Calculated properties

HSE06 predicts that lanthanum yttrium oxide (R-3) (+1.5% biaxial strain parallel to (11-20), zero out-of-plane strain) has a calculated smallest direct gap of 5.882 eV, an energy relative to the unstrained cell of 6.050 meV/atom and a mean in-plane stress, positive in tension of 3.919 GPa.
PET-MAD-S 1.6 (machine-learned potential) predicts that Ir5W (Amm2) (-1.2% (100) biaxial strain) has an energy relative to the unstrained cell of 7.327 meV/atom and a mean in-plane stress, positive in tension of -7.016 GPa.
r2SCAN+rVV10 gives SnSi2C2 (R3m) a formation energy of 0.27 eV/atom.
SevenNet-l3i5 (machine-learned potential) predicts that PdK2F3Br (Amm2) has a formation energy of -1.96 eV/atom.
r2SCAN predicts that Ni2Pd2TiZr2As4 (Pm) (-3% (001) biaxial strain) has a volume of 16.0 Å³/atom.
Experimentally, unstrained Ni3Ta (Pmmn) has a volume of 12.22 Å³/atom (diffraction). r2SCAN predicts that D0a Ni3Ta (-0.5% (001) biaxial strain) has a volume of 12.0 Å³/atom.
r2SCAN predicts that Au4CoRu4 (I4/mmm) (-1.2% (100) biaxial strain) has a density of states within about 0.2 eV of the Fermi level of 0.782 states/eV per atom, a spin polarisation near the Fermi level of -18.56 % and a largest spin moment on one atom of 2.198 μB.
r2SCAN gives AgMg2BaSi (I4mm) (+3% biaxial strain parallel to (001), zero out-of-plane strain) a mean distance to the nearest neighbour of 2.914 Å, a shortest distance from Mg to its first shell of neighbours of 2.820 Å and a longest distance from Mg to its first shell of neighbours of 2.953 Å.
TASK gives Li2TiF6 (P42/mnm) (+2.4% biaxial strain in the (100) plane) (remark: doubtful: the cell may not be fully relaxed) a calculated band gap of 5.64 eV.
BEEF-vdW gives ordered Si0.5Sn0.5 (P3m1) a calculated band gap of 0.28 eV.
HSE06 predicts that cesium tetrafluoromanganate(II) (I4/mmm) (remark: not the ground state) has an elastic Debye temperature of 215.6 K.
PET-OMat-S (machine-learned potential) gives Ga5AuLa3 (P-62m) a lowest optical phonon at the zone centre (negative if imaginary) of 57.04 cm⁻¹.